Simulation summary

Q: What does GGA-PBE give for monoclinic MnFeGa₂F₁₀ (No. 12) ((001) plane strained biaxially by -1.5%)?
A: The volume is 13 Å³/atom.

Q: What does rigid-ion Morse (force field) give for karrooite (MgTi₂O₅) ((001) plane strained biaxially by +1%)?
A: The volume is 12 Å³/atom.
In the lab, unstrained MgTi2O5 (Cmcm) shows a volume of 11.37 Å³/atom (diffraction).

Task: estimate the SevenNet-0 (machine-learned potential) result for tetragonal Sr₂TiNbO₆ (No. 123) (uniaxial strain ε = -3% along [100]).
Answer: volume 13 Å³/atom

Q: What does DFT-LDA give for TaTi3Si4 (Pmmm)?
A: The volume is 14 Å³/atom.

Q: What does AM05 give for Al3As2Sb (I-4m2) (-1.5% uniaxial strain along [001])?
A: The volume is 25 Å³/atom.

Q: What does GGA-PBE give for tetragonal K2SnCl6 (P4/mnc) (+1.2% biaxial strain in the (001) plane)?
A: The volume is 31 Å³/atom.
In the lab, unstrained K2SnCl6 (P4/mnc) shows a volume of 27.61 Å³/atom (diffraction).

Q: What does PBE+D3 give for wurtzite AlSb (P63mc)?
A: The volume is 30 Å³/atom.
When AlSb (F-43m) is measured, the volume is 28.86 Å³/atom (diffraction).

Q: What does GGA-PBE give for Sn2Ge2SeTe3 (Cm) (+0.8% uniaxial strain along [001])?
A: The volume is 30 Å³/atom.

Q: What does GGA-PBE give for monoclinic Ir₃Te₅Se (No. 8) ((010) plane strained biaxially by +0.8%)?
A: The volume is 24 Å³/atom.

Q: What does GGA-PBEsol give for orthorhombic TiV₂NbO₈ (No. 35)?
A: The volume is 10 Å³/atom.

Task: estimate the GGA-PBE result for trigonal AlB₂P₃ (No. 156) (uniaxial strain ε = -0.5% along [0001]).
Answer: volume 14 Å³/atom

Q: What does GGA-PBEsol give for cubic RuSi₂ (No. 225)?
A: The volume is 15 Å³/atom.

Q: What does r²SCAN give for δ-TaN (No. 225)?
A: The volume is 11 Å³/atom.
Experimentally, TaN (P6/mmm) has a volume of 11.31 Å³/atom (diffraction).

Q: What does PET-OMAD-S (machine-learned potential) give for Mg2SSe (Cm)?
A: The volume is 24 Å³/atom.

Q: What does r²SCAN give for monoclinic Y₂ScAlN₄ (No. 10) (pressure: 6 GPa)?
A: The volume is 12 Å³/atom.

Q: What does GGA-PBE give for rhombohedral Sc₂YAlO₆ (No. 146)?
A: The volume is 12 Å³/atom.

Task: estimate the GGA-PBEsol result for tetragonal Sr₂PbGeO₆ (No. 123).
Answer: volume 13 Å³/atom

Task: estimate the PBE+D3(BJ) result for trigonal Ga₄Te₂SeS (No. 156).
Answer: volume 26 Å³/atom

Task: estimate the r²SCAN result for CdSnO2 (P21/m) (at 2 GPa).
Answer: volume 17 Å³/atom

Task: estimate the DFT-LDA result for rutile HfO₂.
Answer: volume 12 Å³/atom
As measured, HfO2 (P21/c) has a volume of 11.53 Å³/atom (diffraction).

Q: What does PET-OMAD-S (machine-learned potential) give for In4GaSb5 (I-4m2)?
A: The volume is 33 Å³/atom.

Q: What does AM05 give for tetragonal LaAgOS (No. 129)?
A: The volume is 18 Å³/atom.
Measurements on it find a volume of 18.74 Å³/atom (diffraction).

Q: What does WC give for tetragonal Cu₃S₂ (No. 99)?
A: The volume is 15 Å³/atom.

Q: What does GGA-PBE give for Fe3Co2Ni (Cmmm) (+1% biaxial strain in the (001) plane)?
A: The volume is 12 Å³/atom.